Simulation summary

We ran GGA-PBEsol on BaMnF4 (space group Cmc21) (remark: not the ground state) and found that its volume is 15.6 Å³ per atom. In the lab, it shows a volume of 16.13 Å³/atom (296 K, diffraction).
We ran SOGGA on Ga$_{2}$AgNaSe$_{4}$ (space group I$\bar{4}$) and found that its volume is 25.1 Å³ per atom.
When Ir$_{8}$Nb (space group I4/mmm) is calculated with MACE-MPA-0 (machine-learned potential), the volume is 14.8 Å³ per atom.
When strontium monoxide (space group P4$_{2}$/mnm) is calculated with GGA-PBEsol (remark: doubtful: two programs disagree under PBEsol), the volume is 22.3 Å³ per atom. In the lab, SrO (Fm-3m) shows a volume of 17.01 Å³/atom (diffraction).
We ran GGA-PBEsol on diindium selenide (space group C2/m) and found that its volume is 26.2 Å³ per atom.
We ran GGA-PBEsol on Zn$_{2}$PdBa (space group Cmcm) and found that its volume is 22.5 Å³ per atom.
When tetragonal zircon BiVO4 (space group I41/amd) is calculated with GGA-PBEsol, the volume is 14.2 Å³ per atom. When it is measured, the volume is 14.63 Å³/atom (diffraction).
When Ba4CuAgAu8Sb6 (space group I-42m) is calculated with MACE-MPA-0 (machine-learned potential), the volume is 26.4 Å³ per atom.
We ran rev-vdW-DF2 on In8SeS7 (space group R3m) and found that its volume is 27.2 Å³ per atom.
When IrPtGe2 (space group P21/m) is calculated with GGA-PBEsol, the volume is 15.8 Å³ per atom.
We ran r²SCAN on ScBN$_{2}$ (space group C2/m) and found that its volume is 9.3 Å³ per atom.
We ran PET-OMat-S (machine-learned potential) on Ni$_{4}$Co$_{2}$Zr (space group I4/mmm) and found that its volume is 12.3 Å³ per atom.